Computed values

[PBE] lithium iodide (LiI) in Fm3̄m, #225, at 1 GPa (remark: without LO-TO splitting): highest Γ-point phonon frequency = 150 cm-1 [experimental value: LiI (Fm-3m): highest zone-centre phonon 144 cm⁻¹ (film, far-infrared transmission)]
[LDA] MoVS4 in P-3m1: net spin moment = 0.03 μ_B/atom
[SevenNet-0 (machine-learned potential)] Na₂TaNbO₆ in R3, #146 (remark: without LO-TO splitting): highest Γ-point phonon frequency = 899 cm-1
[PET-OMat-S (machine-learned potential)] ZnSn in Pbca, #61: average volume per atom = 24.1 Å³/atom
[PET-OMat-S (machine-learned potential)] VAl in P6̄m2, #187, +4.5% biaxial strain in the (0001) plane, other dimensions held: frequency of the lowest Γ-point optical mode (negative values denote imaginary frequencies) = 185.2 cm-1
[WC] YSc₂InN₄ in P2/m, #10: orientationally averaged effective hole mass (harmonic average) = 0.401 m_0
[PBEsol] fluorite cadmium fluoride, -4.5% uniaxial strain along [110], other dimensions held (remark: without LO-TO splitting): highest Γ-point phonon frequency = 338 cm-1 [experimental value: unstrained CdF2 (Fm-3m): highest zone-centre phonon 315 cm⁻¹ (300 K, Raman scattering)]
[HSE06@PBE] alpha-cristobalite silica in P4₁2₁2, #92, +1% biaxial strain in the (100) plane: theoretical energy gap = 7.38 eV [experimental value: unstrained SiO2 (phase not stated): band gap 9.0 eV (indirect)]
[PBEsol] Co₄B₃ in C2/c, #15, at 5 GPa (remark: doubtful: the average over energy may be far from the value at the Fermi level itself, and can even change the other way): density of states within about 0.4 eV of the Fermi energy = 0.908 states/eV per atom
[HSE06@PBE] Cs₄GaNbBr₁₂ in R3̄m, #166, +0.5% uniaxial strain along [1-100]: theoretical minimum direct band gap = 1.832 eV
[LDA] CdBiO₂Cl in Cmcm, #63: average volume per atom = 16.9 Å³/atom [experimental value: CdBiO2Cl (P21/m): volume 18.65 Å³/atom (293 K, diffraction)]
[PBEsol] Ga3N2As in P3m1, on the lattice of Ga3N2P: average nearest-neighbor distance = 2.002 Å, average distance from the As site to its 4 nearest neighbors = 2.318 Å
[LDA] WMoSb2I2 in P-6m2: density of states within about 0.2 eV of the Fermi energy = 1.056 states/eV per atom
[r²SCAN] C1b AuMnSn: frequency of the lowest Γ-point optical mode (negative values denote imaginary frequencies) = 145.7 cm-1
[r²SCAN] AlB2-type tantalum diboride: frequency of the lowest Γ-point optical mode (negative values denote imaginary frequencies) = 405.5 cm-1
[PET-MAD-S 1.6 (machine-learned potential)] Si₃C₂Ge in I4̄m2, #119: G_Hill = 98.10 GPa, E_Hill = 240.4 GPa, elastic modulus C11 = 235.3 GPa, elastic modulus C12 = 68.83 GPa, elastic modulus C13 = 107.2 GPa, elastic modulus C33 = 298.3 GPa
[r²SCAN] SrPbO₂ in Pma2, #28: orientationally averaged effective hole mass (harmonic average) = 0.327 m_0
[PBEsol] rutile tungsten dioxide in P4₂/mnm, #136: density = 10.94 g/cc, average nearest-neighbor distance = 1.965 Å, unit-cell parameter a = 4.955 Å, unit-cell parameter c = 2.670 Å, average distance from the W site to its 6 nearest neighbors = 2.013 Å [experimental value: WO2 (P21/c): density 10.8 g/cm³]
[PBEsol] Ta₂WC₃ in C2/m, #12: density of states within about 0.4 eV of the Fermi energy = 0.361 states/eV per atom
[SevenNet-0 (machine-learned potential)] Ca₄As₂S in P3m1, #156: elastic modulus C44 = 8.05 GPa
[PBEsol] stannite Cu₂HgSnSe₄: average volume per atom = 24.2 Å³/atom [experimental value: volume 24.25 Å³/atom (diffraction)]
[PBEsol] Ga4AsN3 in Cm: average volume per atom = 13.8 Å³/atom
[HSE06@PBE] Li₂CSe₃ in C2/m, #12 (remark: doubtful: the step to a band edge, which was taken from another method's bands, may not hold here): theoretical minimum direct band gap = 1.133 eV
[PET-OMat-S (machine-learned potential)] CaTiCo₁₀ in P6/mmm, #191: compression modulus = 139 GPa
[B3PW91] cubic perovskite PbSnO3 in Pm-3m: theoretical minimum direct band gap = 4.046 eV [experimental value: PbSnO3 (Fd-3m): band gap 2.8 eV (powder, UV-vis diffuse reflectance)]
[PBE] KNa₂PS₄ in I4̄2m, #121: orientationally averaged effective hole mass (harmonic average) = 1.748 m_0, G_Hill = 9.44 GPa, E_Hill = 24.87 GPa, elastic modulus C11 = 48.32 GPa, elastic modulus C12 = 13.51 GPa
[PBE] HfTiS₂Se₂, sheet, +3% biaxial strain in its plane: average nearest-neighbor distance = 2.532 Å, vertical distance between the top and bottom atoms = 2.928 Å, smallest first-neighbour distance of hafnium = 2.537 Å, distance from hafnium to the furthest atom in its first coordination sphere = 2.707 Å
[r2SCAN+D3(BJ)] silicon carbide (SiC) in Imm2, #44 (remark: doubtful): density of states within about 0.2 eV of the Fermi energy = 0.242 states/eV per atom
[WC] MgZnO₂ in P3m1, #156 (remark: doubtful: it includes the strain energy of another functional's geometry): energy relative to the Pmn21 phase = -16.27 meV per atom
[PBEsol] Cd2ZnSeTe2 in P3m1 (remark: without LO-TO splitting): highest Γ-point phonon frequency = 216 cm-1
[PBEsol] FePtNi4 in P3m1, +0.5% biaxial strain in the (0001) plane: density of states within about 0.2 eV of the Fermi energy = 1.425 states/eV per atom, spin polarization around the Fermi energy = -73.55 %, largest on-site spin moment = 2.525 μB, strain energy per atom = 0.870 meV per atom, average in-plane stress (σxx + σyy)/2 (tensile > 0) = 2.127 GPa
[vdW-DF-C09] CdPbTeSe in P6̄m2, #187: density of states within about 0.2 eV of the Fermi energy = 0.061 states/eV per atom